vdW-DF-cx predicts that CsTi3Bi5 (P6/mmm) has an a-axis lattice constant of 5.757 Å and a cell parameter along the c axis of 9.259 Å.
HSEsol gives hcp Os an a-axis lattice constant of 2.714 Å and a cell parameter along the c axis of 4.264 Å. When it is measured, a = 2.74, c = 4.32 Å (hcp, 298 K).
B3LYP gives LuLa3Se6 (Pnnm) an a-axis lattice constant of 15.006 Å, a unit cell dimension b of 18.040 Å and a cell parameter along the c axis of 4.240 Å. Measurements on it find a = 14.62, b = 17.574, c = 4.154 Å (single crystal, 193 K, single-crystal X-ray diffraction, on the paper's own axes).
r2SCANh gives beta-Ag2Te (P21/c) an a-axis lattice constant of 8.025 Å, a unit cell dimension b of 4.500 Å, a cell parameter along the c axis of 9.050 Å and a unit-cell angle β of 121.89 degrees. As measured, it has a = 8.162, b = 4.467, c = 8.973 Å (monoclinic beta phase, P21/c setting, on the paper's own axes).
B3LYP predicts that K2ZnSn2Se6 (P4/ncc) has an a-axis lattice constant of 8.653 Å and a cell parameter along the c axis of 20.163 Å. Measurements on K2ZnSn2Se6 (P4/ncc) find a = 8.151, c = 19.57 Å (293 K, diffraction).
r2SCANh gives monoclinic Cu2GeS3 (Cc) an a-axis lattice constant of 6.421 Å, a unit cell dimension b of 11.234 Å, a cell parameter along the c axis of 6.422 Å and a unit-cell angle β of 108.77 degrees. As measured, Cu2GeS3 (Cc) has a = 6.449, b = 11.319, c = 6.428 Å (on the paper's own axes).
B3LYP gives C15 YIr2 (Fd-3m) an a-axis lattice constant of 7.617 Å. When it is measured, a = 7.5 Å (diffraction).
r2SCAN+rVV10 gives LuNi2B2C (I4/mmm) an a-axis lattice constant of 3.431 Å and a cell parameter along the c axis of 10.523 Å. Experiment gives it a = 3.464, c = 10.631 Å (diffraction).
PBE+D3 gives In2La2BaS7 (Pbam) an a-axis lattice constant of 11.538 Å, a unit cell dimension b of 12.319 Å and a cell parameter along the c axis of 4.056 Å.
r²SCAN gives LiCa3OsO6 (R-3c) an a-axis lattice constant of 9.252 Å and a cell parameter along the c axis of 10.741 Å. Measurements on it find a = 9.274, c = 10.78 Å (290 K, diffraction).
r²SCAN predicts that Tm2CdS4 (Fd-3m) has an a-axis lattice constant of 11.110 Å. Experiment gives it a = 11.1 Å (spinel).
LDA gives alpha-Na2B4O7 an a-axis lattice constant of 6.430 Å, a unit cell dimension b of 8.505 Å, a cell parameter along the c axis of 10.274 Å, an α of 93.05 degrees, a unit-cell angle β of 94.89 degrees and a γ of 90.36 degrees.
AM05 gives SrGe2 (P-3m1) an a-axis lattice constant of 4.112 Å and a cell parameter along the c axis of 5.085 Å. In the lab, SrGe2 (P-3m1) shows a = 4.104, c = 5.165 Å (experimental value quoted from Evers et al.).
rev-vdW-DF2 gives Ni2TiIn (Fm-3m) an a-axis lattice constant of 6.084 Å. Measurements on Ni2TiIn (Fm-3m) find a = 6.098 Å (X-ray diffraction).
PBE0 predicts that InCsCl3 (I4/m) has an a-axis lattice constant of 17.276 Å and a cell parameter along the c axis of 11.169 Å.
BEEF-vdW gives InNaTe2 (I4/mcm) an a-axis lattice constant of 8.460 Å and a cell parameter along the c axis of 7.331 Å. As measured, it has a = 8.33 Å.
PBE gives Na2Zn3Se4O12 (C2/c) an a-axis lattice constant of 12.704 Å, a unit cell dimension b of 6.780 Å, a cell parameter along the c axis of 14.946 Å and a unit-cell angle β of 89.99 degrees.
revTPSS predicts that B1 HoN has an a-axis lattice constant of 4.852 Å. When it is measured, a = 4.87 Å.
PBE gives AlB2-type ThSi2 an a-axis lattice constant of 4.132 Å and a cell parameter along the c axis of 4.159 Å. As measured, it has a = 4.136, c = 4.126 Å (hexagonal).
BEEF-vdW predicts that Zn2Ca (Imma) has an a-axis lattice constant of 4.617 Å, a unit cell dimension b of 7.429 Å and a cell parameter along the c axis of 7.687 Å. As measured, Zn2Ca (Imma) has a = 4.591, b = 7.337, c = 7.667 Å (on the paper's own axes).
HSE06+D3 predicts that zircon-type YbPO4 has an a-axis lattice constant of 6.790 Å and a cell parameter along the c axis of 5.942 Å. When it is measured, a = 6.824, c = 5.98 Å (zircon).
r2SCAN+rVV10 predicts that HgCs2Cl4 (Pnma) has an a-axis lattice constant of 9.870 Å, a unit cell dimension b of 7.431 Å and a cell parameter along the c axis of 13.136 Å. When it is measured, a = 9.814, b = 7.602, c = 13.42 Å (295 K, diffraction, on the paper's own axes).
revPBE+D3 predicts that In2La2BaSe7 (Pbam) has an a-axis lattice constant of 12.016 Å, a unit cell dimension b of 12.812 Å and a cell parameter along the c axis of 4.174 Å.
RPBE predicts that spinel MnFe2O4 (Fd-3m) has an a-axis lattice constant of 8.558 Å. Measurements on it find a = 8.51 Å (cubic spinel).